Computed values

Within r2SCAN+rVV10, CdSn2As2 (R-3m) is found to have a K0 of 59 GPa. Mg2TaMoO6 (R3) was studied in r2SCAN+U, where its computed smallest valence-to-conduction band separation at the same k-point equals 3.20 eV and its computed Eg^SOC equals 3.06 eV. Within r2SCAN+rVV10, C26H29NO6 (P1) is found to have a formation energy per atom of -0.23 eV/atom. Within r2SCAN+rVV10, AsSe2 (No. 4) is found to have a ΔE(VB1–VB2) of 0.01 eV. Y4ZnSe3 (Pm-3m) was studied in DFT (r2SCAN), where its λ_dip (reflectance) equals 530 nm and its reflectance R(λ_dip) equals 25 %. Within DFT (r2SCAN), Y2AlS (Cmcm) is found to have an absorptive part of the interband relative permittivity at 0.5 eV of 40, an absorptive part of the interband relative permittivity at 0.75 eV of 39, an absorptive part of the interband relative permittivity at 1 eV of 30, an absorptive part of the interband relative permittivity at 1.25 eV of 21, an absorptive part of the interband relative permittivity at 1.5 eV of 16 and an absorptive part of the interband relative permittivity at 2 eV of 10. iron tetraboride (No. 194) was studied in DFT (r2SCAN), where its elastic constant C11 equals 485 GPa, its elastic constant C12 equals 115 GPa, its elastic constant C13 equals 112 GPa, its elastic constant C33 equals 601 GPa and its elastic constant C44 equals 222 GPa. PbCu2Te2O6Cl2 (No. 4) was studied in DFT (r2SCAN), where its elastic constant C46 equals 0.4 GPa. Within DFT (r2SCAN), the Ag-Ga compound AgGa (No. 166) is found to have a volume per atom of 17.1 Å3/atom. In experiments on AgGa (Pm-3m), the volume is 15.94 Å³/atom (diffraction). the Sr-Au-In compound Sr2AuIn6 (No. 164) was studied in DFT (r2SCAN), where its absorptive part of the interband relative permittivity at 3 eV equals 13 and its absorptive part of the interband relative permittivity at 5 eV equals 3.8. Within r2SCAN+rVV10, cesium calcium cerium sulfide (Cs2CaCe2S6) (No. 12) is found to have a b-axis hole effective mass of 1.8 m_0, a hole effective mass along a* of 2.1 m_0 and a hole effective mass along [001] of 5.7 m_0. Within DFT (r2SCAN), calcium tantalum fluoride (CaTa2F11) (No. 72) is found to have a main component Vzz of the EFG tensor at Ca of 1.39 ×10²¹ V/m², an asymmetry parameter η of the Ca EFG tensor of 0.74, a Ca NQCC (absolute value) of 1.37 MHz, a highest zero-field quadrupole resonance frequency of the Ca nuclei of 0.276 MHz, a main component Vzz of the EFG tensor at Ta of 20.0 ×10²¹ V/m² and an asymmetry parameter η of the Ta EFG tensor of 0.59.